First-principles data

We ran HSE06 on Zn(N3)2 (space group C2) and found that its calculated direct band gap is 5.30 eV, its crystallographic density D_x is 2.36 g/cm^3 and its energy relative to the most stable decomposition products is 483 meV/atom.
When TiDySbO₆ (space group Pna2₁) is calculated with HSE06 (remark: 4f levels left out), the calculated direct band gap is 4.52 eV and the calculated band gap including spin-orbit coupling is 4.44 eV.
We ran HSE06 on SnCdAg₂Te₃S (space group Cm) and found that its calculated direct band gap is 0.67 eV.
We ran HSE06 on NdKTe₂ (space group R3̄m) (remark: 4f levels left out) and found that its calculated direct band gap is 2.69 eV.
When MgSc2Te4 (space group Fd-3m) is calculated with HSE06, the calculated direct band gap is 1.16 eV and the calculated band gap including spin-orbit coupling is 0.84 eV.
When HgBa₂O₂Cl₂ (space group C2/m) is calculated with HSEsol, the calculated direct band gap is 5.60 eV, the crystallographic density D_x is 5.72 g/cm^3 and the energy relative to the most stable decomposition products is -50 meV/atom.
We ran HSE06 on Sn₃PbO₈ (space group P3₂21) and found that its calculated direct band gap is 3.03 eV, its crystallographic density D_x is 5.20 g/cm^3 and its energy relative to the most stable decomposition products is 342 meV/atom.
When Sb₂P₃Te₉ (space group P2₁/c) is calculated with HSE06, the calculated direct band gap is 1.21 eV.
We ran HSE06 on AlInN₂ (space group Pmc2₁) and found that its calculated direct band gap is 2.56 eV, its calculated band gap including spin-orbit coupling is 2.56 eV, its crystallographic density D_x is 5.56 g/cm^3 and its energy relative to the most stable decomposition products is 78 meV/atom. Measurements on Al0.5In0.5N (alloy, wurtzite, P63mc) find an optical gap of 2.56 eV (film, sputtered on sapphire, degenerate n-type 10^20-10^21 cm-3, Burstein-Moss shifted).
When sapphire (alumina) is calculated with HSE06, the calculated direct band gap is 8.16 eV, the crystallographic density D_x is 4.00 g/cm^3 and the energy relative to the most stable decomposition products is -342 meV/atom. When Al2O3 (R-3c) is measured, the band gap is 8.8 eV and the density is 3.98 g/cm³ (ceramic, sintered).
When Na2ZnSi3O8 (space group P21) is calculated with HSE06, the calculated direct band gap is 5.86 eV, the crystallographic density D_x is 2.97 g/cm^3 and the energy relative to the most stable decomposition products is -1 meV/atom. Experiment gives it a density of 2.94 g/cm³ (monoclinic, single crystal).
When GaAg₂NaF₆ (space group P2₁/c) is calculated with r²SCAN0, the calculated direct band gap is 5.37 eV, the crystallographic density D_x is 5.49 g/cm^3 and the energy relative to the most stable decomposition products is -16 meV/atom.
We ran HSE06 on Nb₄SrO₁₀ (space group P1) and found that its calculated direct band gap is 0.97 eV.
When CdHgTeSe (space group R3m) is calculated with HSE06, the calculated direct band gap is 0.40 eV.
We ran HSE06 on K2NiF4-type barium orthostannate and found that its calculated direct band gap is 4.72 eV.
We ran HSE06 on beta-zinc oxalate and found that its calculated direct band gap is 5.18 eV.